{"compound": "Heusler AlTiRu2", "space_group": "Fm-3m", "system": "(111)-oriented surface", "method": "r²SCAN", "surface energy [J/m2]": 2.9}
{"compound": "K2TiO2(O2)", "space_group": "C2/c", "method": "HSE", "computed least direct gap [eV]": 5.00, "density [g/cm³]": 3.01, "energy above competing phases [meV/atom]": 29}
{"compound": "Au4Ti4C3", "space_group": "R-3m", "method": "r²SCAN", "bulk modulus [GPa]": 177}
{"compound": "Sc4Bi3Sb", "space_group": "Pm-3m", "system": "(310) surface", "method": "r²SCAN+rVV10", "surface energy [J/m2]": 0.9}
{"compound": "Ta2LiS4", "space_group": "P-3m1", "system": "(0001)-oriented surface", "method": "r²SCAN+rVV10", "surface energy [J/m2]": 0.2}
{"compound": "BeSr6Ba23O30", "space_group": "P1", "method": "PBE0", "volume [Å³/atom]": 20}
{"compound": "OsHf2Si2", "space_group": "P4/mbm", "method": "r²SCAN", "shear modulus [GPa]": 101, "Young's modulus [GPa]": 259}
{"compound": "Ti2AgNdO6", "space_group": "Pmc21", "method": "HSE", "remark": "4f levels left out", "computed band gap [eV]": 3.7}
{"compound": "BeZnO2", "space_group": "Pna21", "method": "r²SCAN", "volume [Å³/atom]": 9}
{"compound": "TiMoCrAl2C2", "space_group": "R3m", "method": "r²SCAN", "shear modulus [GPa]": 107, "Young's modulus [GPa]": 265}
{"compound": "GeSe", "space_group": "Pnma", "method": "LDA", "energy of formation [eV/atom]": -0.2}
{"compound": "AuIrMn2", "space_group": "P4/mmm", "system": "(102)-oriented surface, slab: large", "method": "RPBE", "adsorption energy of N by RPBE [eV]": -0.13}
{"compound": "AlRuFe2Sc2", "space_group": "C2/m", "system": "(110)-oriented surface", "method": "r²SCAN", "surface energy [J/m2]": 2.0}
{"compound": "ordered Hf0.2Ti0.8N", "space_group": "I4/mmm", "method": "r²SCAN", "shear modulus [GPa]": 190, "Young's modulus [GPa]": 465, "measured": "Hf0.2Ti0.8N (alloy, Fm-3m): Young's modulus 447 GPa (film, Berkovich nanoindentation)"}
{"compound": "ordered Ga0.25Al0.75Sb", "space_group": "I-42m", "method": "r²SCAN", "energy of formation [eV/atom]": -0.3}
{"compound": "Rh2YSi", "space_group": "P63/mmc", "method": "r²SCAN", "volume [Å³/atom]": 17}
{"compound": "Pd8GeTe", "space_group": "P-4", "method": "r²SCAN+rVV10", "net moment [μB/atom]": 0.0}
{"compound": "Ni8La11Sb11", "space_group": "C2", "method": "r²SCAN+rVV10", "volume [Å³/atom]": 26}
{"compound": "SnSc4CsO2Te2", "space_group": "P4/mmm", "system": "(001)-oriented surface", "method": "RPBE", "adsorption energy of H2O by RPBE [eV]": -0.37}
{"compound": "Ni4ScSi", "space_group": "Cmmm", "system": "(201)-oriented surface, no spin", "method": "GGA-PBEsol", "work function [eV]": 4.6}
{"compound": "Ta5N6", "space_group": "P63/mcm", "method": "r²SCAN", "remark": "+0.65 eV on another face", "adsorption energy of H less that of N by r2SCAN [eV]": 0.22}
{"compound": "W3Au2C2", "space_group": "P63/mmc", "system": "rich: C", "method": "r²SCAN", "surface energy of the lowest termination of the easiest face at the C-rich limit [J/m²]": 1.03, "work function of the lowest termination of the easiest face at the C-rich limit [eV]": 4.88}
{"compound": "Cu2Lu2O5", "space_group": "Pna21", "system": "(110)-oriented surface", "method": "r²SCAN+U+rVV10", "ionization energy [eV]": 4.6}
{"compound": "ZnGa2GeAs4", "space_group": "P-42c", "method": "r²SCAN+rVV10, with faces that a learned potential relaxed and DFT didn't", "formation energy of a 5 nm particle, from slabs that a learned potential relaxed and DFT didn't [eV per atom]": -0.155}